Pb3 Te7 Zn4 (Cm, monoclinic) / PET-OMAD-S (machine-learned potential) / atomic volume 33.9 Å³ per atom
Bi2 S1 Se2 (R3m, rhombohedral) / vdW-DF2 / atomic volume 31.6 Å³ per atom
Pb1 Te1 (P6<sub>3</sub>/mmc, hexagonal), -1% uniaxial strain along [0001] / LDA / atomic volume 33.4 Å³ per atom; vs measured: unstrained Pb1 Te1 (Fm-3m): volume 33.90 Å³/atom (diffraction)
Ca2 K1 Pb2 Rb3 (Pm, monoclinic) / MS0 / atomic volume 53.3 Å³ per atom
As4 Be1 Mg1 Si2 (I-4, tetragonal), -1% biaxial strain in the (001) plane / MN15 / atomic volume 20.7 Å³ per atom
CaLa2O4 (Fd-3m) / SCAN / atomic volume 18.5 Å³ per atom
Ag1 Ga1 O8 S1 Se1 (C2/m, monoclinic), C2/m order with 100% unlike pairs / PBEsol / atomic volume 13.0 Å³ per atom
Ga2 Mn1 O8 Sb1 (Cmmm, orthorhombic), at 20 GPa / PBEsol / atomic volume 9.4 Å³ per atom
Nb1 S2 (R-3m, rhombohedral) / r2SCAN+D3(BJ) / atomic volume 19.8 Å³ per atom
C<sub>6</sub>H<sub>8</sub>N<sub>2</sub> (P2<sub>1</sub>/c, monoclinic) / r2SCAN+D3(BJ) / atomic volume 8.5 Å³ per atom; vs measured: volume 9.54 Å³/atom (183 K, diffraction)
Ga1 In3 S4 (P3m1, trigonal) / r2SCAN+D3(BJ) / atomic volume 25.1 Å³ per atom
Hg1 S3 Te1 Zn3 (R3m, rhombohedral), +1.6% biaxial strain in the (0001) plane / PBEsol / atomic volume 23.1 Å³ per atom
Ba4 Ga1 (I4/m, tetragonal) / r2SCAN+SOC / atomic volume 51.2 Å³ per atom
Hf1 Mn4 Zr1 (F-43m, cubic), spins tetrahedral / LDA / atomic volume 13.3 Å³ per atom
Al2 Cd1 O6 Sn1 (P-3m1, trigonal), +2% biaxial strain in the (0001) plane / MACE-MPA-0+D3(BJ) (machine-learned potential) / atomic volume 11.5 Å³ per atom
Ag8 Cd1 (I4/mmm, tetragonal) / HSE06 / atomic volume 18.0 Å³ per atom
Mg3 S2 Te3 Zn2 (Imm2, orthorhombic) / PET-MAD-S 1.6 (machine-learned potential) / atomic volume 27.1 Å³ per atom
Mg5 Pb1 S1 Se5 (R3, rhombohedral) / HSE06 / atomic volume 27.3 Å³ per atom
La2ScAlSe6 (Fm-3m) / r2SCAN / atomic volume 25.0 Å³ per atom
As5 Cu4 Y2 (I4/mmm, tetragonal), +1.6% uniaxial strain along [110] / HSE06 / atomic volume 17.9 Å³ per atom
Cd1 Cl6 K4 (R-3c, rhombohedral), +3% biaxial strain in the (0001) plane / r2SCAN / atomic volume 29.9 Å³ per atom; vs measured: unstrained Cd1 Cl6 K4 (R-3c): volume 27.64 Å³/atom (diffraction)
GeCSi6 (Cmm2) / PBEsol / atomic volume 18.8 Å³ per atom
MgScAu (P-62m) / r2SCAN / atomic volume 20.1 Å³ per atom
Hg5ZnSe5Te (Pmm2) / GAM / atomic volume 32.5 Å³ per atom
Ga2 La1 (P6/mmm, hexagonal) / HISS / atomic volume 23.8 Å³ per atom; vs measured: volume 23.72 Å³/atom (293 K, diffraction)
Ca4 Ge1 Ni4 Si3 (R3, rhombohedral) / r2SCAN / atomic volume 19.2 Å³ per atom
MnCu4S5 (I-4), +2% biaxial strain in the (001) plane / PBEsol / atomic volume 17.1 Å³ per atom
Hf1 O4 Ti1 (P-42<sub>1</sub>m, tetragonal), +0.8% biaxial strain in the (001) plane / PBEsol / atomic volume 11.5 Å³ per atom
Zn5HgSe3Te3 (P3m1) / PBEsol / atomic volume 26.2 Å³ per atom
Al5 Cd1 Fe1 (Ama2, orthorhombic) / PBEsol / atomic volume 15.6 Å³ per atom
Sn1 Te3 (P4/nmm, tetragonal), started as P4/nmm / r2SCAN+rVV10 / atomic volume 31.6 Å³ per atom
Al2 Co1 Ni1 (P4/mmm, tetragonal) / r2SCAN / atomic volume 11.5 Å³ per atom